Crystal, Symmetry, observed, Theory, Remark, Formation energy per atom [eV per atom]
monoclinic BeMgCd2Te3Se, "Cm, No. 8", -, PBEsol, -, -0.52
V6AlZn, Pm-3, -, HSE06, doubtful: it includes the strain energy of another functional's geometry, -0.04
B1 beryllium telluride, -, -, r2SCAN+D3(BJ), -, 0.11
rhombohedral ordered In0.6Al0.4P0.8As0.2, "R3m, No. 160", -, AM05, doubtful: it includes the strain energy of another functional's geometry, -0.30
tetragonal CuTlSe2, "P-4m2, No. 115", "CuTlSe2 (I-42d): formation enthalpy -98 kJ/mol (at 298 K, by electromotive force measurements)", rMS-RPBEl, -, -0.14
trigonal CsInRuH6, "P312, No. 149", -, r2SCAN+D3(BJ)-ATM, -, -0.20
tetragonal Cu2ZnGeTe4, "I-42m, No. 121", -, PBEsol, -, -0.14
monoclinic IrSbAs, "P2_1/c, No. 14", -, r²SCAN, -, -0.54